Calculated properties

the Ni (553) surface [No. 225] (miscut from (111), without reconstruction) was studied in r2SCAN+rVV10 on rescaled PBEsol geometries (remark: not checked against measurements), where its work function equals 4.7 eV. Experimentally, Ni (Fm-3m) has a work function of 5.15 eV (clean metal electrode).
the Pt3Ti (111) surface [No. 221] (Cu₃Au-type (L1₂) slab, 15.8 Å thick, 1×1 lateral cell, relaxed, interlayer spacing at the cut 2.26 Å, Pt and Ti both in the top layer on each side) was studied in r²SCAN, where its work function equals 5.3 eV. As measured, it has a work function of 5.02 eV (single crystal, (111) face, ultraviolet photoelectron spectroscopy).